First-principles data

HSE06 predicts that SrVO2H in P4/mmm has a near-Fermi-level density of states (DOS, window half-width ≈ 0.4 eV) of 0.006 states/eV per atom and a largest local magnetic moment (spin contribution) of 1.489 Bohr magnetons. Experimentally, it has an ordered moment of 1.56 μB (for V).
PBEsol predicts that Zr5Ti3N8 in P4/mmm has a near-Fermi-level density of states (DOS, window half-width ≈ 0.4 eV) of 0.372 states/eV per atom.
PBEsol gives a neutral Ca vacancy (next to 7 Cu) in Ca4Cu3Al in Pmm2 (32-atom cell) a near-Fermi-level density of states (DOS, window half-width ≈ 0.4 eV) of 0.647 states/eV per atom.
r2SCAN predicts that Co6BSn2 in Fm-3m has a near-Fermi-level density of states (DOS, window half-width ≈ 0.4 eV) of 0.891 states/eV per atom, a spin polarisation near the Fermi level of -45.52 %, a G_H of 80.35 GPa, a VRH-averaged elastic modulus E of 212.8 GPa, a single-crystal elastic constant C11 of 274.7 GPa and a single-crystal elastic constant C12 of 165.8 GPa.
HSE06 gives neutral vanadium on the Ir site (next to 11 Ir and 1 V) in VIr8 in I4/mmm (cell size N_atoms = 27) a near-Fermi-level density of states (DOS, window half-width ≈ 0.4 eV) of 0.722 states/eV per atom.
mBEEF predicts that Fe6Co3Pt4Ni3 in Cmmm has a near-Fermi-level density of states (DOS, window half-width ≈ 0.4 eV) of 0.611 states/eV per atom, a spin polarisation near the Fermi level of -59.75 % and a largest local magnetic moment (spin contribution) of 3.169 Bohr magnetons.
PBEsol gives Y4Ni3PdSi2 in Cm a near-Fermi-level density of states (DOS, window half-width ≈ 0.4 eV) of 0.688 states/eV per atom and an excess enthalpy over a mechanical mixture of Immm Y2Ni2Si and Immm Y2Pd2Si of 3.547 meV per atom.
PBEsol gives a neutral Nb interstitial in ZrNb2Al in P4/mmm (32-atom cell) a near-Fermi-level density of states (DOS, window half-width ≈ 0.4 eV) of 0.800 states/eV per atom.
SG4 gives Pb on the In site in Zr5In2Sn in I4/mcm (substituted fraction x = 1/8) a near-Fermi-level density of states (DOS, window half-width ≈ 0.4 eV) of 1.126 states/eV per atom.
HSE06 predicts that BaGa3Al4 in P4/mmm (remark: doubtful) has a near-Fermi-level density of states (DOS, window half-width ≈ 0.4 eV) of 0.215 states/eV per atom.
HSE06 predicts that Zr on the Mg site (11-fold site) in Mg9Si5 in P6_3/m (substituted fraction x = 1/18) has a near-Fermi-level density of states (DOS, window half-width ≈ 0.4 eV) of 0.212 states/eV per atom.
r2SCAN predicts that a neutral Se-site vacancy (site 3 of 6) in TaW3S2Se6 in Pm (cell size N_atoms = 24) (remark: doubtful: the average over energy may be far from the value at the Fermi level itself, and can even change the other way) has a near-Fermi-level density of states (DOS, window half-width ≈ 0.4 eV) of 0.147 states/eV per atom.
PBEsol gives a neutral C vacancy (site 3 of 3) in Hf5TiC6 in P-3m1 (36-atom cell) a near-Fermi-level density of states (DOS, window half-width ≈ 0.4 eV) of 0.150 states/eV per atom.
r2SCAN gives P substituting for N (next to 1 Ti and 5 Zr) in Zr3TiN4 in P-1 (1 in 16) a near-Fermi-level density of states (DOS, window half-width ≈ 0.4 eV) of 0.383 states/eV per atom.
MS2 predicts that a neutral F interstitial in PdTl2F5 in P4/mmm (32-atom cell) (remark: doubtful: the k-mesh, or the interpolation on it, may be too coarse) has a near-Fermi-level density of states (DOS, window half-width ≈ 0.4 eV) of 0.077 states/eV per atom.
HISS gives Pt on the Au site in Pd5Au2Cu in I4/mmm (12.5% Pt substitution) a near-Fermi-level density of states (DOS, window half-width ≈ 0.4 eV) of 0.583 states/eV per atom.
PBEsol predicts that Fe2Co3Pd3 in P-4m2 has a near-Fermi-level density of states (DOS, window half-width ≈ 0.4 eV) of 0.846 states/eV per atom, a spin polarisation near the Fermi level of -55.43 % and a largest local magnetic moment (spin contribution) of 3.047 Bohr magnetons.
r2SCAN-L gives Nb on the Ti site in TiCr2 in Fd-3m (substituted fraction x = 1/8) a near-Fermi-level density of states (DOS, window half-width ≈ 0.4 eV) of 0.666 states/eV per atom.
r2SCAN predicts that a neutral Ir-on-La antisite in LaIrCoP2 in I-4m2 (25-atom cell) has a near-Fermi-level density of states (DOS, window half-width ≈ 0.4 eV) of 0.540 states/eV per atom.
HSE06 gives a neutral Zn vacancy in Hf2CuZn6 in P-3m1 (27-atom cell) a near-Fermi-level density of states (DOS, window half-width ≈ 0.4 eV) of 0.518 states/eV per atom.
r2SCAN gives a neutral Zn vacancy in Ni6Zn2C in Fm-3m (36-atom cell) a near-Fermi-level density of states (DOS, window half-width ≈ 0.4 eV) of 0.801 states/eV per atom.
HSE06 predicts that O substituting for N (next to 1 Cr, 1 Ti and 4 W) in TiWCr2N2 in P4mm (1 in 8) has a near-Fermi-level density of states (DOS, window half-width ≈ 0.4 eV) of 0.301 states/eV per atom.
r2SCAN gives W on the Nb site (site 1 of 2) in NbMo3N4 in P3m1 (16.7% W substitution) a near-Fermi-level density of states (DOS, window half-width ≈ 0.4 eV) of 0.352 states/eV per atom.
HISS gives Y3Fe8Ni in R-3m (remark: doubtful: the cells may be in different spin or electronic states, so their differences needn't come from the stated change) a near-Fermi-level density of states (DOS, window half-width ≈ 0.4 eV) of 0.379 states/eV per atom and a spin polarisation near the Fermi level of -28.37 %.
HSE06 predicts that Ag on the Pt site (next to 12 Pt) in Pt7Cu in Fm-3m (substituted fraction x = 1/28) has a near-Fermi-level density of states (DOS, window half-width ≈ 0.4 eV) of 0.800 states/eV per atom.
PBEsol predicts that a neutral Ge-site vacancy (next to 6 Nb and 3 Pd) in NbPdGe in P-62m (cell size N_atoms = 27) has a near-Fermi-level density of states (DOS, window half-width ≈ 0.4 eV) of 0.732 states/eV per atom.
AM05 predicts that BaCaCu2Si2 in P-3m1 (remark: doubtful) has a near-Fermi-level density of states (DOS, window half-width ≈ 0.4 eV) of 0.580 states/eV per atom.
HSE06 predicts that La5YIn6 in Immm has a near-Fermi-level density of states (DOS, window half-width ≈ 0.4 eV) of 0.454 states/eV per atom.
r2SCAN gives Be on the Mn site in MnAl in Pm-3m (6.25% Be substitution) a near-Fermi-level density of states (DOS, window half-width ≈ 0.4 eV) of 0.499 states/eV per atom, a spin polarisation near the Fermi level of -40.24 %, a total spin moment per cell of 47.77 Bohr magnetons and a largest local magnetic moment (spin contribution) of 3.303 Bohr magnetons.
PBEsol gives Pd substituting for Zn in Y5Zn2Bi in I4/mcm (1 in 8) a near-Fermi-level density of states (DOS, window half-width ≈ 0.4 eV) of 0.940 states/eV per atom.
vdW-DF2 predicts that Pb on the Ti site (site 1 of 2) in Ti6NbMoC4 in R3m (substituted fraction x = 1/12) has a near-Fermi-level density of states (DOS, window half-width ≈ 0.4 eV) of 0.721 states/eV per atom.
r2SCAN+SOC predicts that S on the Te site (site 2 of 2) in Nb2Te in C2/m (substituted fraction x = 1/12) has a near-Fermi-level density of states (DOS, window half-width ≈ 0.4 eV) of 0.576 states/eV per atom.